1. cesium hexafluorosilicate (Fm-3m, cubic), (111) in-plane biaxial strain of -1%: PET-OMat-S (machine-learned potential) volume 20.4 Å³/atom; vs lab value: unstrained Cs2SiF6 (Fm-3m): volume = 19.52 Å³/atom (diffraction)
2. cubic antiperovskite Ba3SnO, -1.5% [001] uniaxial strain: r2SCAN meta-GGA volume 32.4 Å³/atom; vs lab value: unstrained Ba3SnO (Pm-3m): volume = 32.34 Å³/atom (diffraction)
3. HfAuSi2 (P4/nmm): BLYP volume 18.1 Å³/atom
4. HfTiZr4Ga4 (P4/m): DFT (PBEsol) volume 18.8 Å³/atom
5. RuIrNi3Al5 (P4mm, tetragonal), (001) in-plane biaxial strain of +3%: r2SCAN meta-GGA volume 12.8 Å³/atom
6. MoAs2 (C2/m), +1.2% biaxial strain in the (001) plane: PET-OMAD-S (machine-learned potential) volume 16.8 Å³/atom; vs lab value: unstrained MoAs2 (C2): volume = 16.77 Å³/atom (diffraction)
7. YAl6BN8 (P3m1): DFT (PBEsol) volume 10.7 Å³/atom
8. Ge4SSe2Te (I-4m2, tetragonal): r2SCAN meta-GGA volume 22.7 Å³/atom